DFT results

r²SCAN run on PtS (P42/mmc) finished: volume = 18.7 Å³ per atom [experiment: volume = 18.36 Å³/atom (diffraction)]
PBEsol+DMFT at 600 K run on nickel molybdenum oxide (NiMo2O6) (Pbcn, No. 60), double counting: following, kelvin: 600 finished: magnetic-ion contribution to the states at the poorer edge of that gap = 74 %
r²SCAN run on BeSiS3 (C2221, No. 20) finished: volume = 18.2 Å³ per atom
r²SCAN+U+rVV10 run on WF3 (Pm-3m) finished: E_f = -2.44 eV per atom
r²SCAN run on Mg-W-Ni compound MgWNi6 (P4/mmm, No. 123) finished: E_f = -0.10 eV per atom
HSE run on gold indium sulfide (AuInS2) (R-3m, No. 166) finished: calculated electronic band gap = 1.89 eV
r²SCAN run on V3PN (Cmcm, No. 63) finished: E_f = -1.05 eV per atom
HSE run on LuHS2 (P21/m, No. 11) finished: calculated direct band gap = 2.96 eV
r²SCAN run on spinel CdCr2O4 (Fd-3m) finished: mass density = 5.84 g/cm³, formation energy with respect to competing phases = -32 meV per atom, cohesive energy (E_coh) = 4.90 eV per atom [experiment: density = 5790 kg/m³]
r²SCAN run on Fe2Co4SiAs (P4/mmm, No. 123) finished: net magnetic moment μ = 1.60 Bohr magnetons per atom
r²SCAN run on Lu3NiPd2In3 (P-62m) finished: compression modulus = 101 GPa
r²SCAN run on titanium copper arsenide (Ti5CuAs3) (P63/mcm, No. 193) finished: mass density = 6.48 g/cm³, formation energy with respect to competing phases = 56 meV per atom, cohesive energy (E_coh) = 4.82 eV per atom, electronic DOS g(E_F) = 0.48 per eV per atom
GGA-PBEsol run on Na-Tl-Bi compound NaTl2Bi (P4/mmm, No. 123) finished: net magnetic moment μ = 0.00 Bohr magnetons per atom
r²SCAN+rVV10 run on lutetium silver selenide (LuAgSe2) (P-3m1, No. 164) finished: volume = 22.8 Å³ per atom
r²SCAN+rVV10 run on La-Cu-Ga compound LaCu2Ga (Pmma, No. 51), NSP calculation finished: volume = 18.6 Å³ per atom
r²SCAN run on Sc4AsP2 (R-3m, No. 166) finished: mass density = 3.61 g/cm³, cohesive energy (E_coh) = 5.06 eV per atom, electronic DOS g(E_F) = 0.34 per eV per atom
r²SCAN+U fit to orders, mean field run on NaMnF3 (Pnma), transition: Néel finished: mean-field T_N from exchange constants fitted to magnetic orderings = 87 K
r²SCAN run on potassium thallium aluminum oxide (KTlAl2O4) (P2221, No. 17) finished: mass density = 5.07 g/cm³, cohesive energy (E_coh) = 5.24 eV per atom
r²SCAN+D4 run on AgLaOS (P4/nmm, No. 129) finished: volume = 18.6 Å³ per atom [experiment: volume = 18.53 Å³/atom (diffraction)]
r²SCAN run on BaZn(O2)2 (I-42d) finished: net magnetic moment μ = 0.00 Bohr magnetons per atom
r²SCAN run on Cs2Pd2TeSe4 (Fmmm, No. 69) finished: volume = 31.9 Å³ per atom
r²SCANh run on magnesium beryllium hydride (MgBe2H6) (Cm, No. 8) finished: volume = 9.7 Å³ per atom
r²SCAN+rVV10 run on cesium copper selenide (Cs3Cu7Se6) (Cm, No. 8), NSP calculation finished: volume = 23.1 Å³ per atom
a learned potential run on tantalum beryllium boride (Ta4BeB7) (P-6m2, No. 187) finished: energy difference E_alt − E_crystal for the most stable alternative structure found by a search (both relaxed solely with a machine-learning potential) = -1 meV per atom